{"compound": "SnGeSeTe", "space_group": "R3m, no. 160", "system": "-1% biaxial strain in the (11-20) plane", "method": "DFT (LDA)", "computed band gap E_g [eV]": 0.3}
{"compound": "Sn3TiS2Se6", "space_group": "P3m1, no. 156", "system": "at 1.5 GPa", "method": "PBE0", "remark": "doubtful: the step to a band edge, which was taken from another method's bands, may not hold here", "computed band gap E_g [eV]": 1.3}
{"compound": "NiPt2Fe", "space_group": "P4/mmm, no. 123", "method": "DFT-r2SCAN", "V/N [Å³/atom]": 14}
{"compound": "Nb2O3Se", "space_group": "P3m1", "system": "-3% biaxial strain in the (0001) plane", "method": "PBE+D3(BJ)", "lattice strain perpendicular to the (0001) planes [%]": 1.428}
{"compound": "TiGd2N3", "space_group": "Immm, no. 71", "system": "-2% biaxial strain in the (100) plane", "method": "SevenNet-0 (machine-learned potential)", "V/N [Å³/atom]": 13}
{"compound": "AlInO3", "space_group": "Cm, no. 8", "method": "MACE-MPA-0+D3(BJ) (machine-learned potential)", "remark": "without LO-TO splitting", "top zone-centre optical mode [1/cm]": 768}
{"compound": "GeBi2Te4", "system": "isolated sheet", "method": "HSE06@PBE", "remark": "doubtful", "electron affinity χ [eV]": 4.5}
{"compound": "zirconium tetrafluoride (ZrF4)", "space_group": "Ccce, no. 68", "system": "at 6 GPa", "lab value": "ZrF4 (P42/m) at ambient pressure: volume 12.04 Å³/atom (293 K, diffraction)", "method": "PBE+D3(BJ)", "V/N [Å³/atom]": 11}
{"compound": "LaMg2PO2", "space_group": "I4/mmm, no. 139", "method": "SevenNet-l3i5 (machine-learned potential)", "heat of formation [eV atom⁻¹]": -2.1}
{"compound": "Ta4BiAgO12", "space_group": "P-1, no. 2", "method": "SevenNet-0 (machine-learned potential)", "bulk modulus B [GPa]": 42}
{"compound": "RhRu3", "space_group": "P-6m2, no. 187", "system": "-1% biaxial strain in the (0001) plane", "method": "DFT-PBEsol", "V/N [Å³/atom]": 13}
{"compound": "Mo3WN4", "space_group": "P2/m, no. 10", "method": "DFT-PBEsol", "lowest optical-branch frequency at the BZ center (negative for an imaginary mode) [1/cm]": -148.8}
{"compound": "AlSc2N3", "space_group": "P-3m1, no. 164", "method": "PW91", "computed band gap E_g [eV]": 0.4}
{"compound": "CuTa", "space_group": "P4/nmm, no. 129", "method": "DFT-PBE", "V/N [Å³/atom]": 15}
{"compound": "ScLuSi2O7", "space_group": "C2, no. 5", "system": "-1.5% uniaxial strain along [100]", "method": "DFT-PBE", "strain energy [meV per atom]": 2.012, "axial stress under uniaxial loading (tensile positive) [GPa]": -3.339}
{"compound": "ZnAu3Mg2", "space_group": "R-3m, no. 166", "method": "DFT-PBE", "DOS within ~0.2 eV of E_F [states/eV per atom]": 0.354}
{"compound": "GaSc2N3", "space_group": "P-3m1, no. 164", "method": "MACE-MPA-0 (machine-learned potential)", "remark": "without LO-TO splitting", "top zone-centre optical mode [1/cm]": 620}
{"compound": "Co5Fe2", "space_group": "I4/mmm, no. 139", "system": "-1% biaxial strain in the (001) plane", "method": "DFT (LDA)", "remark": "doubtful", "V/N [Å³/atom]": 10}
{"compound": "Sn3S5Se", "space_group": "P3m1, no. 156", "system": "at 1.5 GPa", "method": "HSE06@PBE", "computed band gap E_g [eV]": 1.5}
{"compound": "NiNa2O2F", "space_group": "P-3m1, no. 164", "method": "PBE+U", "computed band gap on the k-point mesh, which may exceed the true gap (0 if below 0.1 eV) [eV]": 0.00}
{"compound": "ReWS2Se2", "space_group": "P3m1, no. 156", "method": "PBE+D3(BJ)", "heat of formation [eV atom⁻¹]": -0.5}
{"compound": "Zn3CdSe2Te2", "space_group": "Pm, no. 6", "system": "+2.4% biaxial strain in the (001) plane", "method": "mBJ", "conduction-band effective mass [m_0]": 0.16}
{"compound": "Al2LuLaO6", "space_group": "P4/mmm, no. 123", "system": "at 4.5 GPa", "method": "HSE06@PBE", "computed band gap E_g [eV]": 4.9}
{"compound": "GdRh2Pt2", "space_group": "Fddd", "method": "PBE+U", "lattice parameter a [Å]": 5.162, "b-axis lattice constant [Å]": 10.34, "c-axis length [Å]": 14.45}